crystal & space group & case & functional & remark & calculated minimum direct band gap [eV] & lab value \\
\hline
Sc4GeO8 & C2/m, monoclinic & - & HSEsol & - & 5.355 & - \\
RbScHgBr6(11-20) & P312, trigonal & 7.1 Å thick film & PBEsol & - & 2.642 & - \\
TlAsS2 & P-1, triclinic & two-dimensional structure, 1L & HSE12 & - & 2.389 & bulk TlAsS2 (lorandite, P21/c): band gap = 1.8 eV \\
Ra2TeH2(101) & I4/mmm, tetragonal & 8.5 Å thick film & HSE06 & - & 2.410 & - \\
Sc2CF2 & P-3m1, trigonal & - & LDA & - & 1.319 & - \\
LiYF4 & I41/a & - & r2SCAN+rVV10 & - & 8.938 & band gap = 10.48 eV \\
GeO2 & - & (001) slab, thickness ≈ 10 Å, Se substituted for the outermost O & PBEsol & - & 1.717 & - \\
Ag2GeSSe2(100) & Cmc21, orthorhombic & 12.1 Å thick film & HISS & - & 2.112 & - \\
Ag2HgI4(101) & I-42m, tetragonal & 5.7 Å thick film & HSE12s & - & 3.074 & Ag2HgI4 (I-4): band gap = 2.45 eV (nanostructure, diffuse reflectance) \\
ordered Rb2Se0.5Te0.5(11-20) & R-3m, rhombohedral & 8.7 Å thick film & TM & - & 1.538 & - \\
HfSSe & P21/m, monoclinic & two-dimensional structure, number of layers: 2 & LDA & - & 0.387 & - \\
Mg2Pb3S3Se2 & R3m, rhombohedral & - & HSE06 & - & 1.389 & - \\
CuInS2(100) & Pnma, orthorhombic & 19.2 Å thick film & SOGGA & - & 0.640 & bulk CuInS2 (chalcopyrite, I-42d): band gap = 1.55 eV (single crystal, optical absorption) \\
Na2HfI6 & R-3 & sheet, 2 layers & HSE06+D3 & - & 3.434 & - \\
Na2AgAuTe2 & P-6m2 & (11-20) surface, 7.0 Å film & HSE06 & - & 2.268 & - \\
InGaSe3 & P21/m, monoclinic & two-dimensional structure, number of layers: 4 & HSE06+D3(BJ) & - & 1.808 & - \\
TiCl2 & C2/m, monoclinic & two-dimensional structure, number of layers: 2 & HSEsol & - & 0.995 & - \\
SrGaAlSe4 & P4/nbm, tetragonal & - & HSE12 & - & 3.363 & - \\
Pb2Cd2SnSe5 & R-3m, rhombohedral & - & HSEsol & - & 0.848 & - \\
FrNa2SbS4 & I-42m, tetragonal & - & HSE06 & - & 3.528 & - \\
SrCl4 & P-1, triclinic & - & HSE06 & - & 4.505 & - \\
BaCuAs(100) & I41md, tetragonal & 4.4 Å thick film & HSE06 & - & 0.545 & - \\
PbCd2SeTe2(010) & Cm, monoclinic & 9.0 Å thick film & HSE06 & - & 2.122 & - \\
TlGeSbBr6(11-20) & P312, trigonal & 14.3 Å thick film & HISS & doubtful: the cells may differ in a second way, such as a distortion that only some of them made, so their differences needn't come from the stated change & 3.403 & - \\